According to PET-OMat-S (machine-learned potential), hcp cobalt (#194) (biaxially strained by +1.6% in the (0001) plane) has a strain energy per atom of 6.112 meV atom⁻¹ and a mean in-plane stress (negative in compression) of 5.569 GPa.
According to PBEsol, AgNb (#65) (remark: doubtful) has an a of 3.308 Å, a unit-cell parameter b of 4.271 Å and a cell length c of 4.786 Å.
According to PBEsol, Hg4S3Te (I-42m) (-1.2% biaxial strain in the (001) plane) has a lattice strain Δd/d0 of the (001) planes of 1.791 %.
At the PBE+D3(BJ) level, ordered CdS₀.₇₅Se₀.₂₅ (#156) shows a lowest optical phonon frequency at Γ (imaginary shown as negative) of 24.23 cm⁻¹.
At the MACE-MPA-0 (machine-learned potential) level, InSc₂N₃ (#164) (under +1.2% shear between [0001] and [11̄00]) shows a strain energy per atom of 0.560 meV atom⁻¹ and a shear stress τ of 1.240 GPa.
According to MEAM (force field), CoTi (#187) has a volume per atom of 13 Å^3/atom.
According to LDA, Ga₂NBr (#187) has a formation energy of -0.4 eV per atom.
At the EAM (force field) level, CuAuCo (#156) (at 2.5 GPa) shows a volume per atom of 13 Å^3/atom.
According to PET-OMat-S (machine-learned potential), Pt₂Co₃Si₁₀ (#139) has a lowest optical phonon frequency at Γ (imaginary shown as negative) of 55.91 cm⁻¹.
According to r2SCAN, Nb4S5Se3 (P3m1) (+2% biaxial strain in the (0001) plane) has a calculated energy gap of 0.0 eV.
At the GFN1-xTB (tight binding) level, GeSi₂N₄ (#11) (at 15 GPa) shows a hole eff. mass (directional harmonic avg.) of 2.122 mₑ.
According to LDA, ordered Zr₀.₅Ti₀.₅N (#166) has a density of states within about 0.2 eV of the Fermi energy of 0.402 states/eV per atom and a Fermi-surface average of vF of 6.664 10⁵ m/s.
According to PBE, β-Si3N4 (P63/m) (+3% uniaxial strain along [11-20]) has a volume per atom of 11 Å^3/atom. When unstrained Si3N4 (P63/m) is measured, the volume is 10.39 Å³/atom (150 K, diffraction).
At the LDA level, ordered In₀.₇₅Ga₀.₂₅N (#6) (biaxially strained by +0.75% in the (001) plane) shows a strain energy per atom of 1.071 meV atom⁻¹ and a mean in-plane stress (negative in compression) of 1.976 GPa.
According to r2SCAN+D3(BJ), AlB3N4 (Imm2) (at 6 GPa) has a calculated energy gap of 3.6 eV.
According to optB88-vdW, VZrSi₂ (#47) (in the unit cell of NbVSi₂) has a calculated energy gap of 0.0 eV.
According to r2SCAN, InGa3Al2As6 (P3m1) has a calculated minimum direct energy gap of 0.690 eV.
According to MACE-MPA-0 (machine-learned potential), LaScO3 (P3m1) (remark: doubtful: the cell is unstable against strain in DFT) has a C11 of 152.1 GPa, a C12 of 132.8 GPa, a C13 of 61.98 GPa, a C33 of 117.4 GPa and a C44 of 45.23 GPa.
According to LDA (VWN), IrRu₃ (#25) (biaxially strained by -1.5% in the (010) plane) has a density of states within about 0.2 eV of the Fermi energy of 0.805 states/eV per atom and a Fermi-surface average of vF of 5.903 10⁵ m/s.
According to PBEsol, WTiN₂ (#166) has a volume per atom of 10 Å^3/atom.
According to PBEsol, Ba₂SbTaO₆ (#123) has a formation energy of -2.5 eV per atom.
According to PET-OMAD-S (machine-learned potential), Ge5Si (P-3m1) (-3% biaxial strain in the (0001) plane) has a volume per atom of 21 Å^3/atom.
According to PBE0, Ga₆PAs₅ (#156) has a calculated minimum direct energy gap of 2.245 eV.
At the PBE level, an isolated sheet of copper monotelluride shows a density of states within about 0.2 eV of the Fermi energy of 0.354 states/eV per atom.